According to r2SCAN, HfFeZn2Ag2 in P-4m2 (2 + 2 superlattice) has a calculated bandgap energy of 0.00 eV.
According to TM, Cd3MgSe4 in R3m has a calculated bandgap energy of 1.08 eV.
According to PBEsol, monoclinic SbP5 in Cm, monoclinic has a calculated bandgap energy of 0.00 eV.
At the HISS level, orthorhombic Fe-Au-Ga compound FeAuGa2 in Pmma, orthorhombic shows a calculated bandgap energy of 0.00 eV.
At the HSE12 level, MgLaGa4 in F-43m shows a calculated bandgap energy of 0.00 eV.
At the OFR2 level, rhombohedral Ti-Al-Pt compound Ti2Al3Pt3 in R-3m, rhombohedral (m/n superlattice, m = 1, n = 1) shows a calculated bandgap energy of 0.00 eV.
According to SCAN, orthorhombic Ti6GeSb in Amm2, orthorhombic (m/n superlattice, m = 1, n = 1) has a calculated bandgap energy of 0.00 eV.
According to revPBE0, BaAgSb in P63/mmc has a calculated bandgap energy of 1.22 eV.
At the HSE06@PBE level, a 2D sheet of ordered AgBr0.5I0.5 (two stacked monolayers, same orientation, iodine over hollow sites) shows a calculated bandgap energy of 2.27 eV.
At the vdW-DF level, orthorhombic dicobalt carbide in Pnnm, orthorhombic shows a calculated bandgap energy of 0.00 eV.
According to HSE06, trigonal lithium ytterbium silver antimonide LiYbAg2Sb2 in P-3m1, trigonal has a calculated bandgap energy of 0.00 eV.
According to DD-r²SCANH, zinc-blende gallium nitride in F-43m, cubic has a calculated bandgap energy of 3.34 eV. Experimentally, GaN (F-43m) has a band gap of 3.23 eV (β, 300 K, direct).
According to mBEEF, Ta4VWMn2 in P4/mmm (2 + 2 superlattice) has a calculated bandgap energy of 0.00 eV.
According to PBEsol, tetragonal Cr-In compound Cr4In in I4/m, tetragonal (remark: not the ground state; doubtful) has a calculated bandgap energy of 0.00 eV.
At the HISS level, cubic Co-Fe-Ga compound Co2FeGa in Fm-3m, cubic shows a calculated bandgap energy of 0.00 eV. As measured, it has a band gap of 0 eV (metallic, no gap).
At the HSE06 level, tetragonal Ta-Pd compound TaPd in P4/nmm, tetragonal shows a calculated bandgap energy of 0.00 eV.